DFT results

compound; symmetry; case; theory; remark; result; experimental value
(100) Si2GeSn surface; P2/m; film thickness: 20.0 Å, termination: H; HISS+SOC; -; theoretical minimum direct energy gap 0.799 eV; -
MgTiAu4; -; slab model of the (010) surface, t_film ≈ 9 Å, surface ∥ parent {001}_tet, Cu replacing the outermost Au; WC; -; "DOS within ~0.2 eV of E_F 0.706 states/eV per atom; spin polarization near the Fermi level 33.61 %; largest on-site spin moment 1.019 μ_B"; -
lacunar spinel V4GeSe8; F-43m; (001) surface, 15.1 Å film; HISS; -; net spin moment 0.58 Bohr magnetons per atom; -
MgAu2F8; P2_1/c; Bi_Mg, substituted fraction x = 1/4; HSE; -; "theoretical gap between the highest occupied and lowest unoccupied levels 2.562 eV; net spin magnetic moment per cell 1 μ_B; largest on-site spin moment 0.645 μ_B"; -
AgO; P4_2/mmc; -; N12; -; volume 14.5 Å³/atom; AgO (C2/c): volume 13.33 Å³/atom (diffraction)
Ge4SeTe3; P2/c; (110) surface, 10.4 Å film; r²SCAN; -; "slab thickness between the outermost nuclei 9.445 Å; separation of the closest pair of atoms 2.541 Å"; -
(010) Cs2Al2P2S surface; C2/m; thickness t = 5.9 Å; HSE; -; theoretical bandgap 2.10 eV; -
Al8As3PSb4; R-3m; -; HSE; doubtful: it includes the strain energy of another functional's geometry; ΔH_mix relative to Al2AsSb (R-3m) and Al2PSb (R-3m) 2.603 meV per atom; -
MgCd3STe3; P3m1; -; r²SCAN; -; ΔE_f -0.76 eV per atom; -
WC-type NbN; P-6m2; Y_Nb, substituted fraction x = 1/18; r²SCAN; -; energy of substitution 1.35 eV; -
Cd3Zn2Se4Te; R3m; neutral Zn vacancy (next to 4 Se), 40-atom cell; GGA-PBEsol; doubtful: the moment doesn't fit the electron count, so bands are partly filled on this k-mesh; "net spin magnetic moment per cell 0.820 μ_B; largest on-site spin moment 0.139 μ_B"; -
ScNi2B2C; I4/mmm; (100) surface, 10.0 Å film; r²SCAN; -; DOS within ~0.2 eV of E_F 0.475 states/eV per atom; -
(11-20) SrMg2F6 surface; P-31m; thickness t = 5.2 Å; LDA; -; electron affinity (EA) 2.12 eV; -
TaWMo2; P4/mmm; (110) surface, 4.5 Å film; GGA-PBEsol; -; DOS within ~0.2 eV of E_F 1.121 states/eV per atom; -
GaAl4N5; I4/m; (110) surface, 13.7 Å film; r2SCAN+D4; -; VBM depth below vacuum 5.35 eV; -
Ti5Pt3; Cmmm; Pd_Pt (next to 4 Pt and 8 Ti), substituted fraction x = 1/12; MACE-MPA-0 (machine-learned potential); -; energy of substitution 0.77 eV; -
(100) TiAgAl2 surface; I-4m2; thickness t = 5.8 Å; HSE; -; theoretical bandgap 0.00 eV; -
ZrNb5C5; P-1; Hf substituting for Nb (site 2 of 3), 1 in 15; PET-OMat-S (machine-learned potential); -; energy of substitution -0.73 eV; -
MoO3; Pnna; neutral Li_i, 32-atom simulation cell, Mo-rich chemical potentials; TM; doubtful: it includes the strain energy of another functional's geometry; formation enthalpy -2.45 eV; -
TiRh3; Pm-3m; -; optPBE-vdW; -; DOS within ~0.4 eV of E_F 0.911 states/eV per atom; -
In3GaTe3S; Cm; neutral Ga_S, supercell of 32 atoms; r²SCAN; -; theoretical gap between the highest occupied and lowest unoccupied levels 0.000 eV; -
InAl4As3Sb2; C2; (100) surface, 9.4 Å film; HSE; -; theoretical minimum direct energy gap 1.276 eV; -
Cd3Zn2S5; Imm2; -; PET-OMat-S (machine-learned potential); -; volume 23.6 Å³/atom; -
MgSc2Se4 spinel; -; -; GGA-PBEsol; -; ΔE_f -1.57 eV per atom; -
(100) In3Sn surface; I4/mmm; thickness t = 9.4 Å; MACE-MPA-0 (machine-learned potential); -; specific surface energy 0.34 J/m²; -
AgTaO3; R-3c; neutral V_Ta, supercell of 40 atoms; revTPSS; -; "theoretical largest spacing between adjacent energy levels near the Fermi level 1.476 eV; theoretical gap between the highest occupied and lowest unoccupied levels 0.078 eV"; -
Ba2Au4ZnGa3; C222; Si_Ga (4-fold site), substituted fraction x = 1/9; r²SCAN; -; DOS within ~0.4 eV of E_F 0.463 states/eV per atom; -
(110) Mg2ZrRh surface; P4mm; thickness t = 6.9 Å; HSE; -; WF 3.82 eV; -
ZrTiO4; P2/c; -; r²SCAN; -; volume 10.6 Å³/atom; -
Ba2Lu2O5; P4/mmm; Cl_O (6-fold site), substituted fraction x = 1/20; r2SCAN+rVV10; doubtful; "net spin magnetic moment per cell 0.111 μ_B; largest on-site spin moment 0.005 μ_B"; -
Ba3CoTa2O9; P-3m1; -; PBEsol+DMFT; -; "largest local d moment surviving at long times in the paramagnet 2.850 μ_B; maximum instantaneous local moment of a d shell 2.882 μ_B"; -
Cd6S5Se; P-4m2; Hg_Cd (site 1 of 3), substituted fraction x = 1/12; HSE; -; "theoretical largest spacing between adjacent energy levels near the Fermi level 1.780 eV; theoretical gap between the highest occupied and lowest unoccupied levels 1.780 eV"; -